Computed values

Fe₂AsI in P-6m2, hexagonal; GGA-PBE; density of states within about 0.2 eV of the Fermi level: 0.989 states/eV per atom; mean Fermi velocity: 2.153 10⁵ m/s; spin polarisation near the Fermi level: -52.85 %; largest spin moment on one atom: 1.908 μB
Ge₇Sn in P3m1, trigonal; GGA-PBE; volume: 25.7 Å³/atom
NaBiO₃ in R3c, rhombohedral; B3LYP; calculated smallest direct gap: 1.980 eV
Ge₃Si₅C₄ in Pm, monoclinic, pressurized to 15 GPa; MS2; density of states within about 0.4 eV of the Fermi level: 0.158 states/eV per atom
In₃GaP₂As₂ in Cm, monoclinic, -1% biaxial strain parallel to (001); PET-MAD-S 1.6 (machine-learned potential); volume: 25.3 Å³/atom
HfTiSi₄ in Amm2, orthorhombic, +0.75% axial strain in the [100] direction; GGA-PBE; longest distance from Si to its first shell of neighbours: 2.797 Å; mean transverse strain: -0.212 %
HfSi2 in I4/mmm; PET-OMAD-S (machine-learned potential); lowest optical phonon at the zone centre (negative if imaginary): 183.6 cm⁻¹
CoNiAl in F-43m, cubic; SevenNet-l3i5 (machine-learned potential); shear modulus (Hill average): 29.11 GPa; Young's modulus (Hill average): 81.69 GPa; elastic constant C11: 182.4 GPa; elastic constant C12: 119.7 GPa; elastic constant C44: 27.72 GPa; Poisson's ratio (Hill average): 0.403
Li2Mn2CoO8 in C2/m, +1% biaxial strain in the (001) plane; GGA-PBEsol (remark: doubtful); calculated band gap: 0.00 eV
Mg2GeHfO6 in Cc; r²SCAN; formation energy: -2.79 eV/atom
RuCoNiSi₆ in Imm2, orthorhombic; r²SCAN; formation energy: -0.38 eV/atom
BaPbTi₂O₆ in Pm, monoclinic, -0.5% biaxial strain parallel to (001); GGA-PBEsol; longest distance from Pb to its first shell of neighbours: 2.617 Å; strain normal to the (001) plane: 0.344 %
Sn₂SSe in Pmm2, orthorhombic, -2% biaxial strain parallel to (001); GGA-PBE; volume: 26.2 Å³/atom
TiZr₂TaSi₄ in Pmm2, orthorhombic, +2.4% axial strain in the [010] direction; GGA-PBE; density of states within about 0.2 eV of the Fermi level: 0.531 states/eV per atom; energy relative to the unstrained cell: 3.752 meV/atom; uniaxial stress, positive in tension: 3.100 GPa
zinc-blende AlAs in F-43m, cubic; GGA-PBEsol; static dielectric constant: 11.6 [experiment: static permittivity = 10.06 (300 K, derived from the measured refractive index)]
TiN in F-43m, cubic; GGA-PBE; calculated band gap: 0.00 eV [experiment: TiN (phase not stated): band gap = 0 eV (metallic, no gap)]
MnFe3 in P4/mmm; revPBE; magnetic moment: 1.83 μB/atom
KBiHf2Se6 in P4/mmm; r²SCAN; density: 6.427 g/cm³; mean distance to the nearest neighbour: 2.771 Å; lattice constant a: 5.248 Å; lattice constant c: 10.12 Å; mean distance from the Se site to its 2 nearest neighbours: 2.614 Å
CdIn₂HfO₆ in P-6m2, hexagonal; r2SCAN+D3(BJ); volume: 13.7 Å³/atom
PbAl₂B₂O₇ in R32, rhombohedral; SevenNet-l3i5 (machine-learned potential); shear modulus (Hill average): 29.33 GPa; Young's modulus (Hill average): 79.77 GPa; elastic constant C11: 172.3 GPa; elastic constant C12: 60.71 GPa; elastic constant C13: 64.94 GPa; elastic constant C33: 133.6 GPa
IrSn2 in Fm-3m; MS2; density of states within about 0.2 eV of the Fermi level: 0.403 states/eV per atom; mean Fermi velocity: 7.944 10⁵ m/s
Zr₂NTe in Pmm2, orthorhombic; SevenNet-l3i5 (machine-learned potential); shear modulus (Hill average): 29.38 GPa; Young's modulus (Hill average): 81.76 GPa; Poisson's ratio (Hill average): 0.392; longitudinal speed of sound in a polycrystal: 4.785 km/s; transverse speed of sound in a polycrystal: 2.021 km/s; elastic Debye temperature: 256.3 K
Ba₃Zr₃Sn₂C₂ in P-4m2, tetragonal; GGA-PBEsol; formation energy: -0.01 eV/atom
Cu₂CoSnS₄ in Fmm2, orthorhombic, -1% biaxial strain parallel to (001); GGA-PBEsol; magnetic moment: 0.00 μB/atom
YBi₂ in Cmce, orthorhombic; revPBE (remark: doubtful: it includes the strain energy of another functional's geometry); formation energy: -0.53 eV/atom
ZrPtSe4 in P-3m1; PBE+D3(BJ); density of states within about 0.2 eV of the Fermi level: 0.173 states/eV per atom
WMoS2Se2 in P-6m2, -1.5% biaxial strain in the (0001) plane; PBE+D3(BJ); static dielectric constant: 13.3
2H-SiGe, +1.2% biaxial strain parallel to (0001); LDA (remark: without LO-TO splitting); highest zone-center phonon: 409 cm-1 [experiment: Si0.5Ge0.5 (diamond-type random alloy, Fd-3m): highest zone-centre phonon = 490 cm⁻¹ (film, 300 K, Raman scattering)]
rhombohedral InSe, uniaxial ε_[0001] = -3%, ε⊥ = 0; HSE06@PBE (remark: doubtful: a single step from semilocal orbitals may not be sound here); calculated band gap: 0.65 eV [experiment: unstrained InSe (γ, R3m): band gap = 1.25 eV (single crystal, 298 K, PL peak energy, exfoliated multilayer flake about 20 nm thick, photoluminescence)]
SrSc2ZrO6 in R32; GGA-PBEsol; density: 4.831 g/cm³; mean distance to the nearest neighbour: 2.043 Å; lattice constant a: 5.626 Å; lattice constant c: 13.72 Å; mean distance from the Sr site to its 3 nearest neighbours: 2.377 Å
TaSi₃C₄ in P3m1, trigonal; GGA-PBEsol; density of states within about 0.2 eV of the Fermi level: 0.351 states/eV per atom
rock-salt LaSe in Fm-3m, at 6 GPa; GGA-PBEsol (remark: without LO-TO splitting); highest zone-center phonon: 211 cm-1